crystal  symmetry  system  functional  remark  result  expt.
BaPbZr2O6  I-42m  -  PBEsol  doubtful  effective mass of electrons 0.48 m₀  -
ordered Mg0.5Zn0.5O  R3m  (10-10) in-plane biaxial strain of +1%  PBE0@PBE  -  theoretical minimum direct band gap 4.006 eV  Mg0.5Zn0.5O (alloy, P63mc): band gap 4.5 eV (film)